Experiment gives MgSnN2 (alloy, Fm-3m) a band gap of 2.3 eV. According to MS1, MgSnN₂ (magnesium tin nitride) (I4̄2d) has a calculated lowest direct bandgap of 1.357 eV.
According to TM, V8CdIr7 (Fmmm) (close pair) has a N(E) within ~0.4 eV of E_F of 0.896 states/eV per atom.
At the DFT-PBEsol level, H substituting for O (next to 1 V) in ZrV2O7 (Pa-3) (1 in 28) shows a substitution energy E_sub of 4.15 eV.
According to DFT-r2SCAN, SnGe₆S₅Te₂ (Imm2) has a formation energy from the elements of -0.12 eV/atom.
According to DFT-PBEsol, a neutral vacant barium site in BaIrGa₂ (P6₃/mmc) (32 atoms per supercell) has a N(E) within ~0.4 eV of E_F of 0.647 states/eV per atom.
At the DFT-r2SCAN level, a (001)-oriented surface of Fe₃Si₄ (C2/m) (4.4 Å thick film) (remark: doubtful: it includes the strain energy of another functional's geometry) shows a surface formation energy of 1.69 J/m².
At the v2-sregTM level, a neutral Co vacancy (8-fold site) in Fe5Co2Ni (Pm) (32-atom cell) shows a N(E) within ~0.4 eV of E_F of 0.767 states/eV per atom, a spin polarisation of the electronic states near the Fermi level of -54.11 %, a total spin moment per cell of 68.26 μ_B and a maximum local spin moment of 2.735 μ_B.
According to MS1, lead replacing arsenic in Rb₂AsP₂ (Fmmm) (1 out of 6) (remark: doubtful: the moment doesn't fit the electron count, so bands are partly filled on this k-mesh) has a calculated largest E_g near the Fermi energy of 0.670 eV and a calculated HOMO-LUMO energy gap ΔE_HL of 0.000 eV.
At the PBEsol+DMFT level, La₄Co₂Zn₃ (P2/m) shows a largest local d moment surviving at long times in the paramagnet of 0.271 μ_B, a highest instantaneous on-site magnetic moment of the d electrons of 1.450 μ_B and a quasi-particle mass in units of the bare band mass of 1.238.
At the HSE12 level, the (100) surface of Pd3Au3Cu2 (Immm) (9.8 Å film) shows a workfunction of 5.02 eV.
According to DFT-HSE06, a (112̄0)-oriented surface of FrZnBi (P6̄m2) (7.0 Å thick film) has an IP of 3.76 eV.
According to DFT (LDA), a (112̄0)-oriented surface of ZrAgAl (P6₃/mmc) (9.1 Å thick film) has a N(E) within ~0.2 eV of E_F of 1.049 states/eV per atom.
At the DFT-HSE06 level, the (001) surface of Mg2La8In (C2/m) (22.8 Å film) shows a N(E) within ~0.2 eV of E_F of 0.888 states/eV per atom.
According to PET-OMat-S (machine-learned potential), CaCu2Si (R-3m) (remark: without LO-TO splitting) has a highest Γ-point phonon frequency of 338 1/cm.
According to optB86b-vdW, a (010)-oriented surface of PtPd₅ (C2/m) (8.2 Å thick film) has a N(E) within ~0.2 eV of E_F of 2.283 states/eV per atom.
According to WC, lead replacing silver (next to 4 Ag, 5 Al and 4 Cu) in Ag₃CuAl₃ (I4mm) (1 out of 15) has a N(E) within ~0.4 eV of E_F of 0.341 states/eV per atom.
According to PBEsol+D3(BJ), a neutral Cd interstitial in Cd2Zn4SeTe5 (P3m1) (36-atom cell, from the pure elements) (remark: doubtful: it includes the strain energy of another functional's geometry) has a defect formation energy of 1.99 eV.
According to PBEsol+DMFT, a neutral cobalt-on-iridium antisite (next to 8 Co and 4 Ir) in Ir₃Co₅ (I4/mmm) (32 atoms per supercell) has a largest local d moment surviving at long times in the paramagnet of 0.866 μ_B and a highest instantaneous on-site magnetic moment of the d electrons of 1.686 μ_B.
At the DFT-PBEsol level, the (10-10) surface of Ta2Mn3Si (P63/mmc) (4.2 Å film) shows a N(E) within ~0.2 eV of E_F of 1.272 states/eV per atom, a spin polarisation of the electronic states near the Fermi level of -17.00 % and a maximum local spin moment of 2.853 μ_B.
At the PET-OMat-S (machine-learned potential) level, a (101̄0)-oriented surface of Zr₆CuTe₂ (P6̄2m) (13.1 Å thick film) shows a surface formation energy of 1.08 J/m².
At the DFT-r2SCAN level, a (001)-oriented surface of AgAs₂ (P2₁/c) (15.4 Å thick film) shows a surface formation energy of 0.78 J/m².
According to DFT-HSE06, Co₂NiAgAl₄ (Cmmm) (remark: doubtful: it includes the strain energy of another functional's geometry) has a formation energy from the elements of -0.35 eV/atom.
At the DFT-HSE06 level, ruthenium replacing gallium (site 2 of 3) in In₅Ga₃P₄As₄ (Cm) (1 out of 6) (remark: doubtful) shows a total spin moment per cell of 0.500 μ_B and a maximum local spin moment of 0.405 μ_B.
At the PET-OMat-S (machine-learned potential) level, niobium replacing silicon (site 1 of 2) in SiO₂ (silicon dioxide) (C2/c) (1 out of 18) shows a substitution energy E_sub of 1.93 eV.
According to r2SCAN+SOC, SrPt₂CuGa (I4̄m2) (remark: doubtful: it includes the strain energy of another functional's geometry) has a formation energy from the elements of -0.65 eV/atom.
Measurements on bulk ZrNi2Sn (Heusler, Fm-3m) find a band gap of 0 eV (a metal, no gap). At the HISS level, a (112̄0)-oriented surface of ZrNi₂Sn (P6₃/mmc) (10.6 Å thick film) shows a calculated E_g of 0.00 eV.
At the DFT-PBEsol level, a neutral vacant potassium site in TlSe-type KInS₂ (I4/mcm) (32 atoms per supercell) shows a calculated largest E_g near the Fermi energy of 2.206 eV and a calculated HOMO-LUMO energy gap ΔE_HL of 0.000 eV.
According to DFT-HSE06, Ti6RuSi11 (P1) (far pair) has a N(E) within ~0.4 eV of E_F of 0.347 states/eV per atom.
According to SG4, magnesium replacing scandium in ScAs (scandium monoarsenide) (P6₃/mmc) (1 out of 16) has a N(E) within ~0.4 eV of E_F of 0.193 states/eV per atom.
At the HSE12s level, the (100) surface of Y2ScTe2 (P4/mbm) (12.0 Å film) shows a calculated E_g of 0.00 eV.
According to PET-OMAD-S (machine-learned potential), Y₂PtTe (R3m) has a stiffness matrix element C44 of 43.25 GPa, a Poisson's ratio ν_H in the Hill approximation of 0.304, a longitudinal sound speed in the polycrystalline material of 3.754 km s⁻¹, a transverse elastic wave velocity in the polycrystal of 1.992 km s⁻¹ and a θ_D from elastic constants of 223.2 K.
According to r2SCAN+rVV10, arsenic replacing nickel in ZrNi₂Si₂ (I4/mmm) (1 out of 10) has a substitution energy E_sub of 2.88 eV.